Computed values

crystal  symmetry  system  measured  theory  remark  formation energy [eV per atom]
PbMgFeH6  F-43m  -  -  DFT-PBEsol  -  -0.04
CsPbI2Br  Pmmm  input space group Pmmm, No. 47  -  DFT-PBEsol  -  -1.23
SbO2  Fm-3m  -  Sb2O4 (phase not stated): formation enthalpy -209.8 kcal/mol (calorimetry)  DFT-PBEsol  -  -1.06
HgZnGaAs2  P2/m  -  -  PET-MAD-S 1.6 (machine-learned potential)  -  0.12
Ba2CaSnH8  P4mm  -  -  PBE+D3(BJ)  -  -0.36
ferroelectric orthorhombic ZrO2  -  -  ZrO2 (monoclinic, P21/c): formation enthalpy -261.5 kcal/mol (298 K)  DFT-PBE  doubtful: it includes the strain energy of another functional's geometry  -3.43
high quartz (SiO2)  -  -  SiO2 (phase not stated): formation enthalpy -910.7 kJ/mol (298 K)  DFT (LDA)  -  -3.03
CdHgSeTe  P3m1  -  -  PBE+D3(BJ)  -  -0.29
LuPtNiSi2  I4mm  -  -  revPBE  -  -0.75
CsPbClBr2  P4/mmm  -  -  DFT-PBEsol  doubtful: it includes the strain energy of another functional's geometry  -1.45
HfTiO4  Pc  -  HfTiO4 (orthorhombic alpha-PbO2 type, disordered, Pbcn): formation enthalpy -3.513 eV/atom (powder, 298 K, oxide-melt solution calorimetry with tabulated oxide enthalpies)  SevenNet-l3i5 (machine-learned potential)  -  -3.28
ZnSiSb2  P3m1  -  -  DFT (LDA)  -  0.23
W2Se3S  R3m  -  -  DFT (LDA)  doubtful: it includes the strain energy of another functional's geometry  -0.71
W4GaAlC2  P-6m2  -  -  DFT-PBE  doubtful: it includes the strain energy of another functional's geometry  0.04
InAl3AsSb3  Cm  -  -  DFT-r2SCAN  -  -0.30
ScAl2BP4  P3m1  -  -  DFT-PBE  -  -0.39
Pb4SSe3  P4/mmm  -  -  vdW-DF  -  -0.70
Gd3Mn6Co5B4  P6/mmm  -  -  PBE+U  -  -0.21
LuCu2Tl  Fm-3m  -  -  DFT-r2SCAN  doubtful: it includes the strain energy of another functional's geometry  -0.18
Cs4EuMg3F12  R-3m  -  -  PBE+U  -  -3.56
V2S3Te  P3m1  -  -  PBE+D3(BJ)  -  -0.80
AuTlS2  P3m1  -  -  DFT (LDA)  doubtful: it includes the strain energy of another functional's geometry  -0.04
Mn4InAlC2  P-6m2  -  -  DFT-PBE  -  -0.08
Ba3Pb3Ta4S16  C2/m  -  -  PET-OMat-S (machine-learned potential)  -  -1.09
AlB7N8  Cm  -  -  WC  doubtful: it includes the strain energy of another functional's geometry  -1.31
AgCuN  P-6m2  -  -  PET-OMAD-S (machine-learned potential)  -  0.57
Pb3Sn2S2Se3  R3m  -  -  WC  doubtful: it includes the strain energy of another functional's geometry  -0.51
Sr2SnTiO6  I4/m  -  -  DFT-PBE  -  -2.68
ZrSiC2  P3m1  P3m1 ordering, 38% unlike pairs  -  PET-OMat-S+D3(BJ) (machine-learned potential)  -  -0.01
Pt5GaP  P4/mmm  -  -  DFT-PBE  -  -0.46
LuYOsCu  F-43m  -  -  DFT-PBEsol  doubtful  -0.28
Nd2MnRhO6  P21/c  -  -  PBE+U  -  -2.73